formula; symmetry; experiment; functional; result
La2Ni4Ga3Al; P-4m2; -; r2SCAN; "electric field gradient V_zz at La 2.31 ×10²¹ V/m²; asymmetry parameter of the electric field gradient at La 0.18; magnitude of e²qQ/h at the La site 11.5 MHz; highest ν_NQR(La) 2.46 MHz; electric field gradient V_zz at Al -0.67 ×10²¹ V/m²; asymmetry parameter of the electric field gradient at Al 0.00"
ZnP₂N₄; R3̄; -; r2SCAN; "electric field gradient V_zz at Zn 3.29 ×10²¹ V/m²; asymmetry parameter of the electric field gradient at Zn 0.90; magnitude of e²qQ/h at the Zn site 9.69 MHz; highest ν_NQR(Zn) 2.61 MHz"
PdNb₂S₆; C2/m; -; r2SCAN+rVV10; "electric field gradient V_zz at Nb -5.57 ×10²¹ V/m²; asymmetry parameter of the electric field gradient at Nb 0.79; magnitude of e²qQ/h at the Nb site 43.1 MHz; highest ν_NQR(Nb) 6.80 MHz"
Mg2InTi3S8; R-3m; -; r2SCAN; "electric field gradient V_zz at Mg 0.31 ×10²¹ V/m²; asymmetry parameter of the electric field gradient at Mg 0.62; magnitude of e²qQ/h at the Mg site 1.50 MHz; highest ν_NQR(Mg) 0.422 MHz; electric field gradient V_zz at In 3.98 ×10²¹ V/m²; asymmetry parameter of the electric field gradient at In 0.69"
InNi₈Sc₃; R3m; -; r2SCAN; "electric field gradient V_zz at In 1.33 ×10²¹ V/m²; asymmetry parameter of the electric field gradient at In 0.00; magnitude of e²qQ/h at the In site 24.8 MHz; highest ν_NQR(In) 4.13 MHz"
PaFe₂CdO₆; P1; -; r2SCAN+U; "electric field gradient V_zz at Cd 5.49 ×10²¹ V/m²; asymmetry parameter of the electric field gradient at Cd 0.44"
Sc3PdAl3Ge2; P-62m; -; r2SCAN; "electric field gradient V_zz at Ge -6.86 ×10²¹ V/m²; asymmetry parameter of the electric field gradient at Ge 0.00; magnitude of e²qQ/h at the Ge site 32.5 MHz; highest ν_NQR(Ge) 5.42 MHz"
D022 TaNi3; I4/mmm; -; r2SCAN; "electric field gradient V_zz at Ta -0.97 ×10²¹ V/m²; asymmetry parameter of the electric field gradient at Ta 0.00; magnitude of e²qQ/h at the Ta site 74.1 MHz; highest ν_NQR(Ta) 15.9 MHz"
Cu2PtGa; Pmmn; -; r2SCAN; "electric field gradient V_zz at Cu -1.42 ×10²¹ V/m²; asymmetry parameter of the electric field gradient at Cu 0.75; magnitude of e²qQ/h at the Cu site 7.54 MHz; highest ν_NQR(Cu) 4.11 MHz; electric field gradient V_zz at Ga 3.02 ×10²¹ V/m²; asymmetry parameter of the electric field gradient at Ga 0.14"
Li₂SO₄; Cmcm; Li2SO4 (P21/c): field gradient asymmetry = 0.91 (for S, by solid-state NMR), quadrupole coupling = 0.877 MHz (for S, give or take 0.05, for ³³S, by solid-state NMR); r2SCAN; "electric field gradient V_zz at S -0.51 ×10²¹ V/m²; asymmetry parameter of the electric field gradient at S 0.35; magnitude of e²qQ/h at the S site 0.857 MHz; highest ν_NQR(S) 0.437 MHz"
Ni₉LaSi₄; I4/mcm; -; r2SCAN; "electric field gradient V_zz at La 0.79 ×10²¹ V/m²; asymmetry parameter of the electric field gradient at La 0.00; magnitude of e²qQ/h at the La site 3.94 MHz; highest ν_NQR(La) 0.844 MHz; electric field gradient V_zz at Si -1.57 ×10²¹ V/m²; asymmetry parameter of the electric field gradient at Si 0.76"
Sn₃ZnY₃; C2/m; -; r2SCAN; "electric field gradient V_zz at Zn 1.44 ×10²¹ V/m²; asymmetry parameter of the electric field gradient at Zn 0.61; magnitude of e²qQ/h at the Zn site 4.25 MHz; highest ν_NQR(Zn) 1.20 MHz"
AlMgCu₂S₄; I4̄2m; -; r2SCAN; "electric field gradient V_zz at S -4.47 ×10²¹ V/m²; asymmetry parameter of the electric field gradient at S 0.16; magnitude of e²qQ/h at the S site 7.50 MHz; highest ν_NQR(S) 3.77 MHz"
Al₃Cu₂FeTi₃; P6̄2m; -; r2SCAN; "electric field gradient V_zz at Ti -1.85 ×10²¹ V/m²; asymmetry parameter of the electric field gradient at Ti 0.96; magnitude of e²qQ/h at the Ti site 11.1 MHz; highest ν_NQR(Ti) 2.14 MHz; electric field gradient V_zz at Fe 4.93 ×10²¹ V/m²; asymmetry parameter of the electric field gradient at Fe 0.00"
Zn₂LaCa₂Ge₂; R3̄m; -; r2SCAN+rVV10; "electric field gradient V_zz at Ca -0.17 ×10²¹ V/m²; asymmetry parameter of the electric field gradient at Ca 0.00; magnitude of e²qQ/h at the Ca site 0.168 MHz; highest ν_NQR(Ca) 0.036 MHz; electric field gradient V_zz at La 2.98 ×10²¹ V/m²; asymmetry parameter of the electric field gradient at La 0.00"
Mn₉NbHf₂; R3̄m; -; r2SCAN; "electric field gradient V_zz at Hf -4.38 ×10²¹ V/m²; asymmetry parameter of the electric field gradient at Hf 0.52; magnitude of e²qQ/h at the Hf site 357 MHz; highest ν_NQR(Hf) 74.3 MHz; electric field gradient V_zz at Nb -3.47 ×10²¹ V/m²; asymmetry parameter of the electric field gradient at Nb 0.60"
RbAgTcCl6; P-31c; -; r2SCAN+rVV10; "electric field gradient V_zz at Tc -0.156 ×10²¹ V/m²; asymmetry parameter of the electric field gradient at Tc 0.05; magnitude of e²qQ/h at the Tc site 0.487 MHz; highest ν_NQR(Tc) 0.081 MHz; electric field gradient V_zz at Cl 14.4 ×10²¹ V/m²; asymmetry parameter of the electric field gradient at Cl 0.31"
LaCoSi3; I4mm; -; r2SCAN; "electric field gradient V_zz at La 3.31 ×10²¹ V/m²; asymmetry parameter of the electric field gradient at La 0.00; magnitude of e²qQ/h at the La site 16.5 MHz; highest ν_NQR(La) 3.54 MHz; electric field gradient V_zz at Co -2.22 ×10²¹ V/m²; asymmetry parameter of the electric field gradient at Co 0.00"
SnHgCu₂Te₂S₂; Fmm2; -; r2SCAN+rVV10; "electric field gradient V_zz at Cu 2.01 ×10²¹ V/m²; asymmetry parameter of the electric field gradient at Cu 0.42; magnitude of e²qQ/h at the Cu site 10.7 MHz; highest ν_NQR(Cu) 5.50 MHz; electric field gradient V_zz at Sn 3.52 ×10²¹ V/m²; asymmetry parameter of the electric field gradient at Sn 0.29"
RhHg₂KBr₈; P1̄; -; r2SCAN+rVV10; "electric field gradient V_zz at K -1.61 ×10²¹ V/m²; asymmetry parameter of the electric field gradient at K 0.96; magnitude of e²qQ/h at the K site 2.35 MHz; highest ν_NQR(K) 1.35 MHz; electric field gradient V_zz at Rh -2.45 ×10²¹ V/m²; asymmetry parameter of the electric field gradient at Rh 0.26"
Zn₂YBa; P4/mmm; -; r2SCAN; "electric field gradient V_zz at Zn -1.78 ×10²¹ V/m²; asymmetry parameter of the electric field gradient at Zn 0.00; magnitude of e²qQ/h at the Zn site 5.26 MHz; highest ν_NQR(Zn) 1.58 MHz"
InPt₄Sr; F4̄3m; -; r2SCAN; "electric field gradient V_zz at Sr 0.00 ×10²¹ V/m²; electric field gradient V_zz at In 0.00 ×10²¹ V/m²"
Sr2MnIr4Ge3; P-4m2; -; r2SCAN; "electric field gradient V_zz at Sr 1.12 ×10²¹ V/m²; asymmetry parameter of the electric field gradient at Sr 0.64; magnitude of e²qQ/h at the Sr site 8.29 MHz; highest ν_NQR(Sr) 1.33 MHz; electric field gradient V_zz at Mn 1.39 ×10²¹ V/m²; asymmetry parameter of the electric field gradient at Mn 0.00"
Ga2Al4O8(O2); Pnnm; -; r2SCAN; "electric field gradient V_zz at Ga 10.3 ×10²¹ V/m²; asymmetry parameter of the electric field gradient at Ga 0.14; magnitude of e²qQ/h at the Ga site 42.4 MHz; highest ν_NQR(Ga) 21.3 MHz"
Pa₂MgCa₃N₆; C2/m; -; r2SCAN; "electric field gradient V_zz at Mg -0.87 ×10²¹ V/m²; asymmetry parameter of the electric field gradient at Mg 0.37; magnitude of e²qQ/h at the Mg site 4.19 MHz; highest ν_NQR(Mg) 1.23 MHz; electric field gradient V_zz at Pa 33.1 ×10²¹ V/m²; asymmetry parameter of the electric field gradient at Pa 0.35"
Pd₄MnV; Pmmm; -; r2SCAN; "electric field gradient V_zz at V 2.99 ×10²¹ V/m²; asymmetry parameter of the electric field gradient at V 0.46; magnitude of e²qQ/h at the V site 3.75 MHz; highest ν_NQR(V) 0.787 MHz; electric field gradient V_zz at Mn 2.43 ×10²¹ V/m²; asymmetry parameter of the electric field gradient at Mn 0.59"
GaAuMg; P6̄2m; -; r2SCAN; "electric field gradient V_zz at Mg -0.46 ×10²¹ V/m²; asymmetry parameter of the electric field gradient at Mg 0.00; magnitude of e²qQ/h at the Mg site 2.23 MHz; highest ν_NQR(Mg) 0.669 MHz; electric field gradient V_zz at Ga 5.65 ×10²¹ V/m²; asymmetry parameter of the electric field gradient at Ga 0.33"
LaAuTe2; Pm; -; r2SCAN+rVV10; "electric field gradient V_zz at La -2.10 ×10²¹ V/m²; asymmetry parameter of the electric field gradient at La 0.08; magnitude of e²qQ/h at the La site 10.5 MHz; highest ν_NQR(La) 2.24 MHz"
EuGe2-type BaSi₂; -; -; r2SCAN; "electric field gradient V_zz at Ba -2.16 ×10²¹ V/m²; asymmetry parameter of the electric field gradient at Ba 0.00; magnitude of e²qQ/h at the Ba site 12.3 MHz; highest ν_NQR(Ba) 6.17 MHz; electric field gradient V_zz at Si -2.75 ×10²¹ V/m²; asymmetry parameter of the electric field gradient at Si 0.00"
CoCu₂Sr₂O₂S₂; I4/mmm; -; r2SCAN; "electric field gradient V_zz at Sr 0.85 ×10²¹ V/m²; asymmetry parameter of the electric field gradient at Sr 0.72; magnitude of e²qQ/h at the Sr site 6.28 MHz; highest ν_NQR(Sr) 1.00 MHz; electric field gradient V_zz at Cu 0.41 ×10²¹ V/m²; asymmetry parameter of the electric field gradient at Cu 0.02"
CrMnLaCaO₆; Pc; -; r2SCAN+U; "electric field gradient V_zz at Ca -2.00 ×10²¹ V/m²; asymmetry parameter of the electric field gradient at Ca 0.52; magnitude of e²qQ/h at the Ca site 1.97 MHz; highest ν_NQR(Ca) 0.411 MHz; electric field gradient V_zz at La -9.36 ×10²¹ V/m²; asymmetry parameter of the electric field gradient at La 0.63"
ordered Sc₂Se₀.₅S₂.₅; C2/m; -; r2SCAN; "electric field gradient V_zz at Se -5.53 ×10²¹ V/m²; asymmetry parameter of the electric field gradient at Se 0.83"